Simulation summary

crystal & space group & case & theory & remark & result & experimental value \\
\hline
Ir2ZnGa & P4/mmm & - & r2SCAN & - & D(E) averaged from about 0.4 eV below to about 0.4 eV above E$_{F}$ 0.258 states/eV per atom & - \\
MnZn$_{2}$N$_{3}$(110) surface & Cmc2$_{1}$, #36 & 9.4 Å slab & HSE06 & not the ground state; doubtful & computed VBM–CBM gap 1.07 eV & - \\
CrAl$_{2}$(001) surface & I4$_{1}$/amd, #141 & 5.8 Å slab & HSE06 & - & total magnetic moment per atom 1.29 μB per atom & - \\
Rh$_{4}$PdAl$_{5}$ & P4/mmm, #123 & $\mathrm{V_{Rh}}$[0] center (site 1 of 2), cell size N$_{atoms}$ = 40 & r²SCAN-L & - & D(E) averaged from about 0.4 eV below to about 0.4 eV above E$_{F}$ 0.320 states/eV per atom & - \\
TaRuCo(10$\bar{1}$0) surface & P6$_{3}$/mmc, #194 & 7.3 Å slab & r2SCAN & - & total magnetic moment per atom 0.18 μB per atom & - \\
Pd$_{8}$Si$_{2}$S(110) surface & C2/m, #12 & 7.6 Å slab & HSE06 & doubtful: the cells may differ in a second way, such as a distortion that only some of them made, so their differences needn't come from the stated change & D(E) averaged from about 0.2 eV below to about 0.2 eV above E$_{F}$ 0.311 states/eV per atom & - \\
Sc4PdAg3 & P4/mmm & (110) surface, 7.1 Å film & PBEsol & - & surface formation energy 1.30 J/m^2 & - \\
cotunnite hafnium(IV) oxide & Pnma, #62 & $\mathrm{Mn_{Hf}}$ center, substituted fraction x = 1/8 & HISS & - & computed width of the largest electronic gap close to E$_{F}$ 3.893 eV; computed energy gap between occupied and unoccupied states 3.893 eV; M$_{tot}$ per cell 3 μ_B & undoped HfO2 (phase not stated): band gap 5.8 eV (approximate value) \\
CaYPd4Al2 & P-6m2 & (11-20) surface, 8.6 Å film & PBEsol & - & D(E) averaged from about 0.2 eV below to about 0.2 eV above E$_{F}$ 0.505 states/eV per atom & - \\
Zr$_{2}$In$_{9}$ & P$\bar{3}$m1, #164 & - & r²SCAN-L & - & D(E) averaged from about 0.4 eV below to about 0.4 eV above E$_{F}$ 0.443 states/eV per atom & - \\
InGaF6 & R-3 & (11-20) surface, 5.2 Å film & LDA & - & electron affinity 6.47 eV & - \\
zinc metatitanate (ZnTiO$_{3}$) & Cmc2$_{1}$, #36 & (010) surface, 13.7 Å slab & r²SCAN+rVV10 & - & E$_{vac}$ − E$_{VBM}$ 6.49 eV & - \\
Au2Ga5 & C2/c & (001) surface, 12.3 Å film & PBEsol+D3(BJ) & - & work function Φ 4.41 eV & - \\
ordered PbSe$_{0.5}$Te$_{0.5}$(100) surface & Pmmn, #59 & 4.4 Å slab & HSE06 & - & computed lowest direct bandgap 1.742 eV & bulk PbSe0.5Te0.5 (alloy, Fm-3m): band gap 0.3 eV (300 K, optical gap) \\
AgCuAl & P21/m & (010) surface, 8.8 Å film & PBEsol & doubtful & D(E) averaged from about 0.2 eV below to about 0.2 eV above E$_{F}$ 0.334 states/eV per atom & - \\
UCuGa & P6$_{3}$/mmc, #194 & - & MACE-MPA-0 (machine-learned potential) & - & atomic volume 17.7 Å^3/atom & - \\
Hf6AuAs2 & P-62m & - & PBEsol & - & elastic tensor component C$_{33}$ 195.5 GPa; elastic tensor component C$_{44}$ 88.83 GPa; polycrystalline Poisson's ratio ν (Hill average) 0.291; longitudinal wave velocity of the polycrystalline aggregate 4.212 km/s; polycrystalline transverse sound velocity 2.288 km/s; Debye temperature Θ$_{D}$ from the average sound velocity 283.5 K & - \\
Pt$_{5}$SSe$_{8}$Te & P3m1, #156 & $\mathrm{V_{Pt}}$[0] center (site 2 of 5), 45-atom cell, μ$_{i}$ = μ$_{i}$(pure element) & r²SCAN+D3(BJ) & - & E$_{form}$ 3.18 eV & - \\
BaLa$_{3}$ & R$\bar{3}$m, #166 & - & HISS+SOC & - & D(E) averaged from about 0.2 eV below to about 0.2 eV above E$_{F}$ 1.335 states/eV per atom; average electron speed at the Fermi level 2.827 10⁵ m/s & - \\
Mn$_{5}$Fe$_{2}$Ni$_{3}$ & P4/mmm, #123 & - & PET-OMat-S (machine-learned potential) & - & atomic volume 12.0 Å^3/atom & - \\
LiScAuAl(110) surface & F$\bar{4}$3m, #216 & 4.5 Å slab & HSE06 & doubtful: the gap is so narrow that the bands may be crossed or inverted & computed lowest direct bandgap 0.194 eV & - \\
ordered Hf$_{0.5}$Ti$_{0.5}$N & R$\bar{3}$m, #166 & $\mathrm{Ti_{Hf}}$[0] center, 28-atom cell, μ$_{i}$ = μ$_{i}$(pure element) & PBEsol & - & E$_{form}$ -0.07 eV & - \\
strontium tungsten oxide (SrWO$_{4}$) & C2/c, #15 & $\mathrm{Si_{W}}$ center, substituted fraction x = 1/4 & PBE0-1/3 & doubtful & computed width of the largest electronic gap close to E$_{F}$ 3.892 eV & - \\
ordered AlAs$_{0.25}$Sb$_{0.75}$ & P3m1, #156 & - & PBEsol & - & Debye temperature Θ$_{D}$ from the average sound velocity 294.6 K & - \\